Relaxed structures from a DFT study of interstitial C in LaAlO3 (R-3c)

They can include metastable forms and reference structures, such as a clean host or a free molecule. Learned potentials proposed many of the starting structures, and made any amorphous part.

A periodic cell (Al16CLa16O48, charge -2), relaxed in r2SCAN with forces of up to 0.15 eV/Å left:
81
Lattice="-5.3688 3.0997 8.7405 -5.3688 -3.0997 -8.7405 0 -6.1993 8.7405" pbc="T T T"
La -5.497 -2.984 -5.406
O -4.616 -4.662 -4.262
Al -2.748 -1.569 -4.346
O -6.69 -2.124 -3.317
C -5.429 -4.646 -3.062
O -3.972 -2.265 -3.103
Al -5.403 -3.003 -2.09
O -6.847 -3.805 -1.159
La -5.4 -6.157 -1.147
La -8.083 -1.546 -1.082
O -5.53 -1.458 -1.062
La -2.716 -1.529 -1.054
O -4.089 -3.661 -0.787
Al -8.054 -4.608 0.009
Al -2.724 -4.627 0.064
O -9.322 -0.812 0.936
O -6.651 -5.464 0.969
O -7.774 -3.046 1.003
O -3.954 -0.793 0.998
La -5.384 -3.069 1.137
O -5.29 -7.788 1.192
O -3.957 -5.452 1.232
O -2.59 -3.152 1.24
O -1.294 -0.786 1.202
O -6.637 -0.704 1.257
Al -5.405 -6.174 2.193
Al -8.088 -1.578 2.169
Al -2.7 -1.549 2.227
O -9.391 -2.778 2.765
O -6.867 -6.905 3.183
O -4.154 -2.258 3.232
O -8.242 0.022 3.228
La -2.726 -4.652 3.332
La -8.075 -4.619 3.282
O -5.503 -4.592 3.255
La -5.411 0.004 3.315
O -2.783 0.049 3.282
O -6.827 -2.26 3.433
O -1.461 -2.325 3.415
O -4.181 -6.909 3.462
Al -5.407 -3.069 4.402
O -9.376 -3.943 5.327
O -6.664 0.73 5.347
O -3.997 -3.914 5.359
O -2.633 -6.258 5.545
O -8.039 -6.162 5.514
La -5.432 -6.168 5.498
O -1.333 -4.048 5.511
La -2.623 -1.526 5.483
O -6.661 -3.879 5.589
O -5.339 -1.574 5.559
La -8.046 -1.518 5.583
O -3.986 0.774 5.571
Al -2.727 -4.658 6.57
Al -8.117 -4.62 6.572
Al -5.389 0.016 6.577
O -9.533 -5.371 7.585
O -4.161 -5.379 7.581
O -2.808 -3.056 7.613
O -8.211 -3.018 7.614
O -6.81 -0.712 7.631
O -5.514 1.613 7.602
La -5.382 -3.075 7.663
O -1.487 -5.382 7.826
O -6.844 -5.339 7.811
O -4.138 -0.716 7.794
Al -5.406 -6.163 8.785
Al -0.031 -6.183 8.769
O -6.654 -2.399 9.689
La -5.44 -0.006 9.808
La -8.117 -4.669 9.864
O -5.243 -4.65 9.886
La -2.703 -4.615 9.85
O -3.951 -2.309 9.943
Al -5.416 -3.106 10.938
O -6.867 -3.905 11.919
O -5.603 -1.615 12.015
O -4.172 -3.846 12.165
Al -2.746 -4.59 13.147
Al -5.42 -0.087 13.073
La -5.418 -3.086 14.227

A periodic cell (Al16CLa16O48, charge +3, atomic moments summing to 0.8 μB), relaxed in r2SCAN with forces of up to 0.11 eV/Å left:
81
Lattice="-5.3688 3.0997 8.7405 -5.3688 -3.0997 -8.7405 0 -6.1993 8.7405" pbc="T T T"
La -5.395 -3.128 -5.515
Al -8.019 -1.567 -4.362
O -6.389 -2.271 -3.413
O -5.287 -4.67 -3.243
O -3.364 -2.57 -3.044
Al -5.424 -3.177 -2.08
O -6.914 -3.789 -1.204
La -5.406 -6.239 -1.067
La -8.035 -1.53 -1.063
O -5.324 -1.541 -1.121
O -4.252 -3.978 -0.89
La -2.777 -1.258 -0.783
Al -2.814 -4.684 0.041
Al -10.724 -0.006 -0.012
O -6.6 -5.398 0.973
O -9.323 -0.774 0.986
O -5.343 -7.782 1.129
O -8.047 -3.135 1.117
La -5.421 -3.127 1.133
O -2.671 -3.09 1.06
O -6.647 -0.846 1.12
O -4.013 -0.679 1.142
O -3.885 -5.554 1.249
O -1.277 -0.82 1.159
Al -5.373 -6.222 2.2
Al -2.676 -1.557 2.235
Al -8.057 -1.546 2.157
O -6.856 -6.9 3.175
La -8.05 -4.717 3.224
O -9.471 -2.291 3.213
O -4.087 -2.303 3.214
O -8.064 0.05 3.215
La -5.318 -0.05 3.186
O -5.391 -4.648 3.25
La -2.697 -4.612 3.279
O -6.768 -2.353 3.329
O -2.659 -0.003 3.297
O -1.42 -2.362 3.362
O -4.234 -7.074 3.474
Al -5.342 -3.114 4.365
Al -0.026 -3.127 4.351
O -9.338 -3.959 5.334
La -8.116 -1.904 5.292
O -6.517 0.801 5.251
O -3.94 -3.884 5.37
La -2.648 -1.602 5.445
O -8.011 -6.259 5.503
O -2.631 -6.251 5.464
La -5.401 -6.161 5.468
O -6.642 -3.942 5.507
O -1.254 -3.926 5.524
O -5.304 -1.568 5.491
O -3.788 0.66 5.583
C -7.453 0.476 6.165
Al -2.678 -4.651 6.537
Al -5.147 -0.021 6.542
Al -8.054 -4.695 6.558
O -7.042 -0.441 7.084
O -9.477 -5.363 7.584
O -4.106 -5.373 7.609
La -5.34 -3.158 7.647
O -2.718 -3.079 7.608
O -8.078 -3.044 7.574
O -5.381 1.554 7.566
O -6.801 -5.453 7.722
O -1.42 -5.413 7.75
O -4.244 -0.865 7.835
Al -2.712 -1.56 8.738
Al -5.417 -6.175 8.75
O -6.567 -2.16 9.554
La -8.07 -4.675 9.78
O -5.41 -4.638 9.835
La -2.675 -4.581 9.871
O -3.9 -2.429 9.938
La -5.356 0.02 9.877
Al -5.386 -3.087 10.895
O -6.875 -3.734 11.83
O -5.416 -1.533 11.955
O -4.176 -3.951 12.148
Al -8.058 -4.538 12.92
La -5.338 -3.036 14.206

A periodic cell (Al40CLa40O120, charge +2), relaxed in r2SCAN:
201
Lattice="-2.6844 -4.6495 13.1107 8.0532 7.7492 8.7405 -13.4219 1.5498 4.3702" pbc="T T T"
O -2.791 0.059 3.177
La -5.353 0.004 3.255
La -0.09 0.018 3.251
O 1.116 2.549 3.549
Al -8.045 1.558 4.367
Al -2.694 1.56 4.353
O -6.61 0.683 5.347
O -1.271 0.719 5.314
La -5.338 3.128 5.437
O -9.341 0.741 5.468
O -3.922 0.733 5.487
O -7.904 3.077 5.492
O -2.601 3.069 5.544
O 2.842 3.101 5.612
La -0.143 3.198 5.551
Al -5.25 -0.058 6.501
Al -0.012 0.018 6.573
Al 2.671 4.686 6.577
O -10.924 1.836 7.525
O -9.705 3.841 7.536
O -6.67 -0.886 7.552
O -1.395 -0.772 7.568
La -7.643 1.318 7.61
O -5.288 1.599 7.552
O -0.154 1.617 7.606
O -4.105 3.947 7.594
O 1.272 3.903 7.605
La 5.372 6.212 7.64
La -2.691 1.55 7.655
C -9.634 2.419 7.748
O -4.035 -0.71 7.757
O -9.426 -0.622 7.771
O -6.814 3.924 7.778
O -1.412 3.99 7.775
O 3.978 4.019 7.804
Al -2.665 -1.557 8.725
Al -5.335 3.128 8.75
Al -0.012 3.122 8.758
Al -11.07 3.34 8.924
O -9.451 2.313 9.219
O -1.277 -2.404 9.686
O 1.392 2.246 9.72
O -3.951 2.27 9.717
O -1.294 6.903 9.706
O 4.075 6.873 9.692
La -10.747 -0.033 9.82
La -0.006 0.011 9.837
La -8.014 4.694 9.835
La -2.677 4.672 9.838
La 2.679 4.673 9.84
O -3.964 -2.304 9.9
O -13.278 -0.028 9.902
O -7.858 -0.035 9.885
La -5.274 -0.037 9.855
O -2.552 -0.032 9.889
O -6.63 2.289 9.883
O -1.28 2.342 9.914
O -5.253 4.611 9.903
O 0.122 4.618 9.907
O -3.981 6.989 9.882
O 1.396 6.988 9.882
O 6.773 6.984 9.882
O -12.032 2.331 9.984
Al -2.668 1.571 10.928
Al 2.693 1.559 10.934
Al -5.364 6.215 10.92
Al 0.011 6.215 10.918
Al 5.373 6.2 10.905
Al -7.937 1.504 10.966
O -9.476 0.845 11.808
O -8.245 3.159 11.819
O -10.875 -1.469 11.922
O -5.51 -1.485 11.936
O -4.081 0.79 11.94
O 1.298 0.761 11.939
O -6.763 5.427 11.941
O 3.998 5.411 11.932
O -5.506 7.81 11.939
O -0.096 7.806 11.943
La -8.039 -1.573 12.006
La -13.415 -1.539 11.997
La -2.686 -1.54 12.008
O -0.138 -1.506 11.953
La -5.328 3.123 12.015
La 0.011 3.103 12.01
O 2.556 3.145 11.954
O -2.804 3.162 11.953
O -1.382 5.448 11.964
La -2.661 7.751 11.99
O -4.065 -3.753 12.15
La -10.763 3.127 12.113
O -4.066 5.534 12.134
O 1.31 5.523 12.132
O -12.148 0.889 12.174
O -6.756 0.886 12.199
O -1.392 0.867 12.152
Al -2.681 -4.642 13.102
Al -10.737 0.023 13.081
Al -5.357 0.008 13.12
Al 0.009 0.012 13.111
Al 2.706 4.649 13.098
Al -8.051 4.667 13.094
Al -2.676 4.657 13.105
O -3.958 -0.871 14.032
O -9.313 -0.827 14.017
O -6.671 3.749 14.023
O -1.282 3.784 14.065
O 4.087 3.77 14.065
O -3.952 8.439 14.059
La -10.731 -3.083 14.204
La -5.373 -3.084 14.19
O -10.572 1.525 14.238
La -8.041 1.564 14.237
La -2.691 1.566 14.194
La 2.691 1.562 14.196
O -9.336 3.878 14.244
O -3.978 3.878 14.242
O 2.871 6.14 14.23
La -5.36 6.226 14.185
La 0.013 6.177 14.163
La 5.4 6.191 14.192
O -7.909 -3.135 14.254
O -2.529 -3.14 14.3
O -12.003 -0.759 14.267
O -6.634 -0.775 14.282
O -1.271 -0.773 14.299
O -5.206 1.502 14.287
O 0.152 1.514 14.26
O 1.402 3.898 14.268
O -2.552 6.13 14.282
O -7.878 6.151 14.271
Al -2.642 7.725 15.232
Al -13.414 -1.541 15.251
Al -8.05 -1.541 15.28
Al -2.72 -1.511 15.305
Al -5.364 3.122 15.281
Al 0.006 3.119 15.285
O -14.811 -2.309 16.313
O -9.454 -2.309 16.295
O -4.15 -2.278 16.291
O -8.19 0.063 16.315
O -2.885 0.12 16.28
O -1.387 2.324 16.313
O 3.968 2.275 16.295
O -6.76 2.352 16.308
O -0.159 4.702 16.318
O 5.236 4.675 16.325
O -5.498 4.756 16.268
O -4.041 7.083 16.335
La -10.725 0.007 16.366
La -5.384 0.023 16.376
La -0.051 0.092 16.369
La -2.68 4.645 16.37
La 2.702 4.635 16.379
La -8.044 4.666 16.377
O -12.124 -2.234 16.475
O -6.796 -2.234 16.528
O -9.439 2.43 16.51
O 1.292 2.421 16.508
O -4.078 2.49 16.531
O -6.74 7.107 16.509
Al 2.676 1.545 17.477
Al -8.046 1.576 17.48
Al -2.702 1.581 17.475
Al -5.355 6.233 17.462
Al 0.013 6.176 17.481
La -13.441 -1.527 18.392
O -12.017 0.671 18.433
O -6.665 0.701 18.432
O -1.316 0.682 18.435
O 1.392 5.311 18.445
O -3.962 5.352 18.412
O -3.993 0.799 18.638
O -7.894 3.069 18.625
La -5.367 3.131 18.571
O -2.533 3.071 18.639
La 0.002 3.109 18.574
O 2.851 3.062 18.623
O -6.647 5.443 18.619
O -1.288 5.458 18.631
O -9.325 0.809 18.653
O 1.383 0.813 18.651
Al -10.699 0 19.612
Al -5.403 0.043 19.677
Al -8.046 4.648 19.652
Al 2.694 4.647 19.659
Al -2.678 4.667 19.655
O -10.945 1.523 20.72
O -5.5 1.632 20.682
O -0.16 1.626 20.681
O -4.072 3.899 20.681
O 1.303 3.871 20.687
La -8.039 1.577 20.754
La -2.687 1.586 20.765
O -6.761 3.98 20.876
O -1.386 4.004 20.882
Al -5.367 3.121 21.839
Al 0.002 3.11 21.842
O -9.355 2.224 22.805
La -8.046 4.656 22.935
O -5.235 4.617 22.991

A periodic cell (Al40CLa40O120, charge +4), relaxed in r2SCAN:
201
Lattice="-2.6844 -4.6495 13.1107 8.0532 7.7492 8.7405 -13.4219 1.5498 4.3702" pbc="T T T"
O -2.784 0.041 3.218
La -5.344 0.021 3.25
La -0.153 0.008 3.273
O -1.31 2.276 3.268
O 1.354 2.557 3.349
Al -8.048 1.56 4.338
Al -2.683 1.561 4.367
O -6.691 0.696 5.393
O -1.349 0.673 5.394
La -5.271 3.165 5.387
O -9.435 0.843 5.517
O -4.018 0.814 5.455
O 1.365 0.855 5.455
O -7.883 3.103 5.474
O -2.567 3.079 5.511
La -0.064 3.141 5.489
O 2.935 3.028 5.593
Al -5.307 -0.018 6.526
Al -0.021 0.025 6.558
Al 2.702 4.651 6.567
La -7.635 1.717 7.448
O -10.943 1.636 7.548
O -1.336 -0.822 7.626
O -6.763 -0.748 7.622
O -5.354 1.611 7.578
O -0.122 1.582 7.603
O 1.387 3.803 7.639
O -4.023 -0.676 7.712
La -2.68 1.562 7.656
O -9.377 3.789 7.652
O -3.967 3.843 7.659
O -6.651 4.012 7.684
O -1.294 4.006 7.689
O 4.075 4.05 7.721
La 5.366 6.216 7.654
O -9.568 -0.031 7.929
C -10.008 1.129 8.262
Al -2.682 -1.541 8.742
Al 0.002 3.107 8.743
Al -10.849 3.354 8.746
Al -5.299 3.148 8.765
Al -7.93 -1.575 8.855
O -9.586 1.812 9.265
O -1.353 -2.437 9.771
La -0.015 0.001 9.849
O -4.068 2.202 9.805
O 1.308 2.195 9.784
O -6.802 2.38 9.778
O -1.38 2.41 9.832
La -7.984 4.724 9.837
La -2.653 4.661 9.838
La 2.691 4.66 9.832
O 3.987 6.835 9.781
O -1.371 6.854 9.793
O 1.308 7.068 9.835
O 6.673 7.051 9.837
O -4.036 -2.256 9.852
O -13.338 -0.03 9.876
La -5.288 -0.008 9.854
O -2.545 -0.017 9.873
O -5.21 4.621 9.903
O 0.15 4.63 9.868
O -7.789 -0.097 9.975
La -10.987 -0.259 10.174
Al -5.344 -3.106 10.93
Al -2.67 1.566 10.93
Al 2.688 1.555 10.93
Al -5.35 6.215 10.928
Al 0.014 6.207 10.917
Al 5.358 6.193 10.912
Al -7.931 1.458 10.987
O -8.306 3.115 11.808
O -5.531 -1.494 11.948
O -9.405 0.72 11.917
O -5.549 7.796 11.946
La -2.667 7.764 11.932
La -2.679 -1.538 12.016
O -0.148 -1.523 11.996
O -3.974 0.707 12.014
O 1.387 0.701 12.004
La -5.316 3.119 12.034
La 0.009 3.104 12.008
O 2.556 3.137 11.97
O -2.826 3.15 11.967
O -6.674 5.338 11.999
O -1.287 5.356 12.01
O 4.073 5.366 12.015
O -0.133 7.784 11.987
O -3.982 -3.7 12.099
O -10.906 -1.582 12.064
La -8.022 -1.576 12.064
O -12.078 0.868 12.088
O -1.287 0.93 12.062
O -6.641 0.968 12.143
La -10.786 3.117 12.097
O -3.972 5.603 12.109
O 1.395 5.569 12.06
Al -2.687 -4.644 13.096
Al -5.345 0.007 13.125
Al 0.01 0.027 13.104
Al -8.073 4.643 13.081
Al -2.656 4.649 13.114
Al 2.701 4.655 13.1
Al -10.737 0.011 13.177
O -9.389 -0.868 14.127
O -4.046 -0.938 14.123
O -6.755 3.701 14.087
O -1.367 3.712 14.131
O 3.999 3.757 14.148
La 0.086 6.188 14.128
O -4.086 8.349 14.082
La -10.72 -3.099 14.199
O -7.897 -3.121 14.236
La -5.363 -3.087 14.191
O -6.723 -0.697 14.223
O -1.366 -0.685 14.204
O -10.581 1.534 14.235
La -8.044 1.552 14.242
La -2.668 1.554 14.189
La 2.699 1.566 14.188
O -9.428 3.935 14.183
O -4.061 3.961 14.208
O 1.313 3.967 14.214
La -5.436 6.166 14.169
La 5.376 6.191 14.204
O -2.487 -3.15 14.283
O -12.092 -0.68 14.262
O -5.174 1.51 14.277
O 0.173 1.528 14.265
O -2.424 6.113 14.318
O -7.899 6.15 14.255
O 2.813 6.169 14.251
Al -2.801 7.662 15.076
Al -13.413 -1.539 15.291
Al -8.042 -1.541 15.287
Al -2.684 -1.527 15.287
Al -5.368 3.098 15.288
Al -0.002 3.146 15.286
O -9.37 -2.382 16.341
O -2.847 0.076 16.309
La 0.005 0.098 16.349
O -5.526 4.695 16.316
O 5.254 4.678 16.346
O -0.233 4.857 16.296
O -14.725 -2.397 16.361
O -6.683 -2.194 16.445
La -10.719 0.019 16.394
O -8.186 0.035 16.356
La -5.348 0.026 16.37
O -6.682 2.263 16.358
O -1.299 2.302 16.389
O -9.355 2.463 16.431
La -2.714 4.579 16.394
La 2.733 4.637 16.375
La -8.065 4.652 16.384
O -3.953 6.925 16.363
O -6.673 7.118 16.429
O -12.057 -2.198 16.454
O -3.999 2.488 16.471
O 1.357 2.534 16.471
Al -2.678 1.549 17.483
Al -8.049 1.573 17.479
Al 2.694 1.57 17.48
Al -5.393 6.191 17.452
La -13.402 -1.469 18.465
O -12.108 0.645 18.511
O -1.351 0.602 18.489
O -6.725 0.672 18.516
O 1.358 5.215 18.484
O -4.062 5.297 18.538
O -4.041 0.84 18.588
O -9.419 0.874 18.587
O 1.317 0.857 18.576
O -7.905 3.08 18.609
La -5.379 3.089 18.577
O -2.512 3.056 18.623
La 0.016 3.067 18.597
O 2.876 3.05 18.644
O -6.744 5.492 18.573
O -1.393 5.555 18.552
Al -10.739 0.048 19.656
Al -5.36 0.021 19.678
Al -8.054 4.648 19.652
Al -2.678 4.575 19.685
O -10.897 1.609 20.701
La -8.032 1.581 20.747
O -5.503 1.588 20.716
O -0.152 1.592 20.7
O -9.374 3.822 20.733
O -3.985 3.768 20.738
La -2.676 1.537 20.773
O 1.39 3.807 20.752
O -6.684 3.995 20.809
O -1.283 4.023 20.795
La -5.474 6.16 20.82
Al -5.356 3.093 21.839
Al 0.007 3.099 21.847
O -9.406 2.179 22.86
O -6.727 2.408 22.962
La -8.061 4.644 22.957
O -5.21 4.638 22.962

A periodic cell (Al40CLa40O120, atomic moments summing to 1.3 μB), relaxed in r2SCAN:
201
Lattice="-2.6844 -4.6495 13.1107 8.0532 7.7492 8.7405 -13.4219 1.5498 4.3702" pbc="T T T"
O 1.409 2.435 3.241
La -5.366 0.015 3.269
O -2.832 -0.003 3.279
La -0.003 -0.002 3.265
O -1.265 2.185 3.265
Al -2.68 1.549 4.364
Al -8.047 1.562 4.369
O -6.784 0.652 5.45
O 1.263 0.9 5.446
O -2.521 3.095 5.45
O 2.784 3.12 5.426
La -2.683 -1.545 5.456
O -1.417 0.638 5.453
O -9.469 0.923 5.459
O -4.098 0.913 5.456
O -7.879 3.112 5.477
La -5.367 3.089 5.464
La 0.003 3.093 5.453
Al -5.367 0.017 6.543
Al 0 -0.005 6.543
Al -2.662 4.637 6.536
Al 2.659 4.679 6.53
Al -10.73 0.003 6.557
O -6.638 -0.882 7.64
O -1.268 -0.912 7.634
O -9.316 -0.61 7.65
O -3.953 -0.632 7.648
La -2.673 1.536 7.642
O -0.136 1.548 7.628
O -10.893 1.551 7.646
La -8.042 1.555 7.635
O -5.536 1.573 7.614
O -9.318 3.744 7.646
O -3.927 3.74 7.632
O -1.233 4.005 7.621
O 4.142 4.02 7.567
O 1.453 3.732 7.659
O -6.605 4.053 7.69
La 5.313 6.257 7.748
Al -2.681 -1.554 8.737
Al -8.075 -1.516 8.734
Al -10.761 3.097 8.72
Al 0.022 3.09 8.724
Al -5.318 3.083 8.759
O -6.362 6.138 9.603
O -1.419 -2.487 9.812
O -4.106 -2.173 9.834
O -13.274 0.001 9.822
La -10.743 0.011 9.826
O -7.937 0.039 9.811
La -5.383 -0.01 9.821
O -2.475 -0.047 9.848
La 0.005 -0.006 9.825
O -4.061 2.033 9.751
O -9.474 2.236 9.838
O 1.27 2.184 9.825
O -6.769 2.448 9.836
O -1.395 2.433 9.809
La -8.156 4.538 9.83
La -2.592 4.625 9.823
O 0.168 4.645 9.822
La 2.682 4.648 9.822
O -1.395 6.843 9.833
O 1.253 7.127 9.814
O 6.626 7.109 9.825
O 3.93 6.862 9.862
O -4.907 4.407 10.032
Al -5.401 -3.076 10.902
Al -8.052 1.542 10.923
Al -2.669 1.516 10.906
Al 0.021 6.205 10.92
Al 5.368 6.2 10.937
Al -5.169 6.054 11.018
O -3.968 -3.816 11.951
O -5.498 -1.569 12.039
La -2.693 -1.567 12
O -0.163 -1.554 12
O -10.897 -1.543 12.013
La -8.057 -1.536 12.017
O -9.324 0.645 12.008
O -3.944 0.63 12.021
O 1.428 0.637 12.009
O -12.004 0.908 12.009
O -6.64 0.874 12.009
O -1.259 0.9 12.003
La -5.34 3.045 12.022
La -10.748 3.096 12.021
O -8.201 3.089 12.016
O -2.821 3.087 11.99
La 0.007 3.084 12.006
O 2.536 3.101 12
O -6.55 5.238 12.039
O -1.206 5.274 12.039
O 4.127 5.278 12.022
O 1.467 5.585 11.97
O -5.47 7.681 12.036
La -2.664 7.769 12.015
O -0.142 7.759 12.015
O -3.836 5.585 12.104
Al -10.741 0.001 13.103
Al -5.367 -0.014 13.111
Al -0.007 -0.007 13.093
Al -2.65 4.636 13.126
Al -8.029 4.652 13.086
Al 2.683 4.66 13.09
Al -5.367 9.273 13.089
O 1.22 4.045 14.134
La -10.742 -3.093 14.196
O -7.915 -3.087 14.199
La -5.376 -3.085 14.204
O -2.558 -3.106 14.166
O -9.478 -0.901 14.197
O -4.111 -0.909 14.21
O -1.432 -0.657 14.178
O -12.157 -0.642 14.197
O -6.793 -0.646 14.197
O -5.22 1.536 14.203
La -2.687 1.535 14.19
O 0.128 1.548 14.175
O -10.578 1.554 14.189
La -8.052 1.551 14.191
La 2.667 1.555 14.175
O -6.804 3.736 14.223
O -1.444 3.718 14.208
O 3.922 3.742 14.203
O -9.479 4.025 14.166
O -4.107 3.998 14.197
O -7.909 6.212 14.176
La -5.359 6.193 14.202
O -2.49 6.189 14.241
La 0.003 6.219 14.189
O 2.84 6.214 14.189
O -4.099 8.392 14.209
Al -13.427 -1.553 15.284
Al -2.693 -1.56 15.277
Al -8.059 -1.542 15.291
Al -10.732 3.102 15.276
Al -5.369 3.094 15.289
Al -0.029 3.122 15.258
O 1.392 2.525 16.245
O -14.691 -2.462 16.381
O -9.322 -2.443 16.386
O -12.003 -2.182 16.391
O -6.634 -2.192 16.379
La -10.741 -0.002 16.383
O -8.215 0.007 16.374
La -5.365 -0.001 16.381
O -2.826 -0.004 16.374
La -0.039 0.003 16.366
O -6.625 2.183 16.384
O -1.264 2.198 16.403
O -9.309 2.466 16.359
O -3.947 2.456 16.373
O -5.52 4.645 16.392
La -8.051 4.651 16.373
La -2.693 4.656 16.379
O -0.162 4.678 16.376
La 2.67 4.699 16.361
O 5.2 4.653 16.38
O -3.947 6.841 16.391
O -6.628 7.102 16.373
Al -8.053 1.552 17.443
Al 2.492 1.69 17.365
Al -2.698 1.551 17.476
Al -5.373 6.203 17.478
O 1.067 1.008 18.445
O 2.657 3.267 18.427
O -4.137 0.911 18.534
O -7.898 3.107 18.548
La -13.428 -1.548 18.563
O -12.164 0.63 18.554
O -6.792 0.63 18.552
O -1.51 0.635 18.62
O -9.473 0.926 18.566
La -5.348 3.111 18.553
O -2.57 3.112 18.57
La -0.041 3.167 18.57
O -4.124 5.3 18.579
O 1.216 5.399 18.616
O -6.806 5.564 18.567
O -1.45 5.571 18.556
Al -10.737 0.026 19.679
Al -8.073 4.656 19.66
Al -2.704 4.665 19.663
La -7.965 1.551 20.597
O -10.961 1.594 20.739
O -5.486 1.552 20.732
La -2.688 1.564 20.747
O -9.342 3.736 20.745
O -1.275 4.015 20.739
O -0.146 1.554 20.771
O -3.958 3.756 20.762
O 1.397 3.768 20.765
O -6.651 3.991 20.759
La -5.378 6.193 20.754
Al -5.365 3.091 21.861
Al -0.021 3.117 21.853
O -5.206 4.646 22.944
La -8.083 4.655 22.931
O -6.737 2.428 22.975
C -9.742 2.509 23.097

A periodic cell (Al40CLa40O120, charge -2), relaxed in r2SCAN:
201
Lattice="-2.6844 -4.6495 13.1107 8.0532 7.7492 8.7405 -13.4219 1.5498 4.3702" pbc="T T T"
O 1.411 2.4 3.216
La -5.364 0.007 3.267
O -2.83 -0.019 3.305
La 0.01 -0.003 3.279
O -1.262 2.168 3.268
Al -2.682 1.543 4.366
Al -8.052 1.555 4.37
O -2.528 3.1 5.434
O 2.723 3.132 5.414
La -2.685 -1.547 5.457
O -1.423 0.642 5.47
O -6.791 0.66 5.47
O -9.466 0.931 5.47
O -4.103 0.915 5.461
O 1.253 0.907 5.454
La -5.376 3.088 5.479
La 0 3.087 5.459
Al -5.369 0.005 6.549
Al 0.002 -0.008 6.548
Al -2.674 4.632 6.541
Al 2.628 4.677 6.533
Al -10.718 0.013 6.574
O -6.631 -0.911 7.637
O -1.258 -0.93 7.629
O -9.303 -0.65 7.621
O -3.942 -0.652 7.639
O -5.527 1.537 7.634
O -0.138 1.532 7.649
O -9.326 3.741 7.64
O -3.921 3.713 7.631
O -6.594 3.978 7.614
O -1.232 3.992 7.607
O 4.108 3.99 7.583
La 5.415 6.183 7.642
O -10.846 1.527 7.709
La -2.679 1.526 7.652
La -8.039 1.589 7.662
O 1.442 3.72 7.668
O 2.519 6.188 7.676
Al -2.674 -1.574 8.743
Al -8.069 -1.52 8.736
Al -10.748 3.105 8.737
Al 0.017 3.088 8.732
Al -5.321 3.065 8.762
O -6.288 5.958 9.462
O -4.051 1.98 9.743
O -1.404 -2.468 9.822
O -4.109 -2.175 9.84
O -2.459 -0.056 9.84
O -13.27 0.011 9.811
La -10.733 0.023 9.837
La -5.388 -0.02 9.82
La 0.009 -0.015 9.823
O -7.958 0.059 9.784
O 1.264 2.189 9.842
O -6.768 2.445 9.833
O -1.398 2.441 9.818
La -2.623 4.634 9.84
O 0.166 4.654 9.817
La 2.696 4.665 9.81
O -1.398 6.857 9.849
O 1.253 7.133 9.825
O -9.49 2.254 9.882
La -8.127 4.713 9.852
O 3.92 6.881 9.889
O 6.644 7.124 9.864
O -4.858 4.311 10.066
Al -2.665 1.502 10.907
Al -8.047 1.566 10.918
Al 0.016 6.204 10.926
Al 5.37 6.202 10.924
Al -5.285 6.137 10.985
O -3.959 -3.847 11.946
O -10.892 -1.555 12.03
La -2.686 -1.592 11.986
O -0.152 -1.563 12.011
La -8.052 -1.543 12.017
O -9.313 0.632 12.011
O -3.927 0.605 12.025
O 1.434 0.627 12.006
O -6.63 0.849 11.989
O -11.995 0.898 11.999
O -1.246 0.893 11.993
La -10.731 3.108 12.014
La -5.345 3.065 12.009
O -2.813 3.062 12.014
La 0.008 3.084 12.003
O 2.534 3.092 12.015
O -1.214 5.264 12.039
O 4.119 5.279 12.007
O 1.455 5.567 11.974
O -0.138 7.74 12.039
La -2.702 7.751 12.019
O -5.481 -1.592 12.063
O -8.182 3.071 12.06
O -6.554 5.232 12.074
O -3.869 5.561 12.061
O -5.338 7.678 12.194
Al -10.737 0 13.104
Al -5.362 -0.019 13.111
Al -0.006 -0.009 13.092
Al -8.031 4.646 13.107
Al -2.668 4.641 13.115
Al 2.684 4.661 13.087
Al -5.35 9.286 13.123
O -2.577 -3.075 14.143
O -7.92 -3.079 14.181
La -5.373 -3.116 14.19
O -9.482 -0.898 14.21
O -4.123 -0.897 14.236
O -12.153 -0.636 14.201
O -6.8 -0.638 14.196
O -1.439 -0.643 14.178
La -8.048 1.547 14.186
O -5.22 1.542 14.188
La -2.687 1.535 14.188
O -10.58 1.562 14.175
O 0.123 1.56 14.162
La 2.669 1.561 14.198
O -1.444 3.743 14.23
O 3.942 3.777 14.177
O -9.486 4.035 14.18
O -4.107 4.008 14.205
O 1.232 4.043 14.158
O -7.913 6.213 14.181
La -5.345 6.206 14.198
O -2.522 6.214 14.21
La 0 6.222 14.197
O 2.834 6.224 14.173
O -6.812 3.742 14.259
O -4.078 8.475 14.302
Al -13.433 -1.563 15.283
Al -2.696 -1.562 15.277
Al -8.058 -1.549 15.29
Al -10.732 3.101 15.28
Al -5.367 3.09 15.291
Al -0.017 3.108 15.276
O -9.298 2.455 16.338
O 1.405 2.474 16.268
O -14.674 -2.455 16.402
O -9.316 -2.462 16.383
O -11.995 -2.199 16.371
O -6.629 -2.212 16.363
La -10.743 -0.006 16.386
O -8.212 -0.011 16.383
La -5.37 -0.015 16.381
O -2.823 -0.023 16.396
La -0.026 0 16.37
O -6.612 2.157 16.38
O -1.265 2.181 16.405
O -3.938 2.443 16.356
O -5.509 4.624 16.422
O -0.147 4.648 16.407
O 5.211 4.644 16.385
La -8.05 4.658 16.371
La -2.69 4.652 16.383
La 2.677 4.657 16.367
O -3.934 6.825 16.399
O -6.626 7.085 16.375
Al -8.053 1.548 17.434
Al 2.56 1.622 17.43
Al -2.706 1.546 17.481
Al -5.367 6.202 17.485
O 0.991 0.989 18.424
O 2.637 3.272 18.428
O -9.483 0.935 18.546
O -4.165 0.925 18.529
O -7.894 3.129 18.501
La -13.426 -1.552 18.567
O -10.587 -1.526 18.553
O -12.173 0.637 18.555
O -6.803 0.627 18.557
La -5.354 3.11 18.556
O -2.58 3.123 18.552
La -0.021 3.147 18.575
O -4.124 5.308 18.597
O 1.215 5.422 18.638
O -6.794 5.575 18.579
O -1.453 5.58 18.56
O -1.562 0.642 18.659
Al -8.071 4.667 19.642
Al -10.737 0.016 19.673
Al -2.702 4.662 19.666
Al 2.651 4.661 19.651
La -7.995 1.581 20.594
O -10.954 1.568 20.716
O -9.365 3.772 20.656
O -6.654 3.969 20.739
O -1.277 4.003 20.734
O -5.484 1.537 20.753
La -2.699 1.557 20.756
O -3.961 3.743 20.759
O 1.391 3.763 20.755
La -5.387 6.181 20.77
Al -0.004 3.104 21.846
Al -5.371 3.089 21.864
La -8.144 4.558 22.922
La -2.69 4.649 22.94
O -5.204 4.654 22.925
O -6.737 2.448 22.993
C -9.681 2.443 23.138
